DFT results

Compound  Space group  System  experiment  Theory  Result
Cu3 S3 Ta1 Te1  R3m, no. 160  under +3.38% shear between [0001] and [1-100]  -  DD-RSH-CAM  calculated band gap 2.9 eV
alpha-AgGaO2  -  -  a = 2.989, c = 18.523 Å (3-layer polytype, powder XRD)  HSE06 hybrid DFT  lattice constant a 2.997 Å; lattice constant c 18.56 Å; density 7.230 g/cm³; mean distance to the nearest neighbour 2.022 Å; shortest distance from Ag to its first shell of neighbours 2.096 Å; longest distance from Ag to its first shell of neighbours 2.096 Å